When the point defect W_{Nb}⁰ in NbWSe₄ (#59) (24-atom cell) is calculated with DFT (LDA) (remark: doubtful), the density of electronic states g(E) within roughly 0.4 eV on either side of the Fermi level is 0.381 states/eV per atom. We ran DFT-PBEsol on the point defect Ge_{In} (site 3 of 3) in In₃GaS₆ (#146) (1 in 9) (remark: doubtful: the moment doesn't fit the electron count, so bands are partly filled on this k-mesh) and found that its net spin magnetization integrated over the cell is 0.875 Bohr magnetons and its maximum site-projected spin moment is 0.120 Bohr magnetons. When Al₂ZrO₅ (#63) is calculated with rigid-ion Morse (force field), the θ_D^el is 637.5 K. When TiRuNiAl (#99) is calculated with DFT-PBEsol (remark: doubtful: it includes the strain energy of another functional's geometry), the ΔE_f is -0.7 eV per atom. When ZrMoN₂ (#187) is calculated with DFT-PBEsol, the bulk modulus is 302 GPa. When SnGe₂SeTe₂(11-20) surface (#156) (4.2 Å film) is calculated with DFT-PBE (remark: doubtful: it includes the strain energy of another functional's geometry), the surface formation energy is 0.1 J/m2. We ran DFT (LDA) on β-cobalt(1 1 1) surface (16.0 Å film) and found that its work function Φ is 5.4 eV. Experimentally, Co (fcc, Fm-3m) has a work function of 5 eV. We ran BLYP on Cu (Fm-3m) and found that its computed band gap is 0.0 eV. In experiments on Cu (Fm-3m), the band gap is 0 eV (a metal, no gap). We ran revPBE on rock-salt yttrium antimonide(0 0 1) surface (12.2 Å film) (remark: doubtful: it includes the strain energy of another functional's geometry) and found that its surface formation energy is 0.5 J/m2. We ran DFT-PBEsol on Co₂NiSi₆ (#164) and found that its mean atomic volume is 13 Å³/atom. When LiOH (P4/nmm) is calculated with HSE06@PBE, the computed band gap is 6.0 eV. We ran PET-OMat-S (machine-learned potential) on Ni3Sb4 (C2/m) and found that its G_H is 28.50 GPa, its Hill-averaged Young's modulus is 77.39 GPa, its VRH Poisson's ratio is 0.358, its longitudinal acoustic velocity (polycrystalline average) is 3.930 km/s, its transverse acoustic velocity v_T in polycrystalline form is 1.850 km/s and its θ_D^el is 232.8 K. When the point defect In_{Si} in Zr₃Cu₄Si₂ (#157) (1 in 6) is calculated with DFT-PBEsol, the density of electronic states g(E) within roughly 0.4 eV on either side of the Fermi level is 0.434 states/eV per atom. We ran HSE06@PBE on GaAlO₃(11-20) surface (#161) (9.8 Å film) and found that its E_vac − E_VBM is 8.4 eV. We ran optB86b-vdW on the (010) surface of TiTaSiGe (Cm) (7.1 Å film) and found that its density of electronic states g(E) within roughly 0.2 eV on either side of the Fermi level is 0.804 states/eV per atom. We ran PBE+D3(BJ) on the point defect V_{Se}⁰ (site 3 of 4) in TaW₃Se₈ (#25) (24-atom cell) and found that its mean radial displacement of the defect's first coordination shell (positive outward) is -0.065 angstrom and its maximum host-atom displacement is 0.092 angstrom.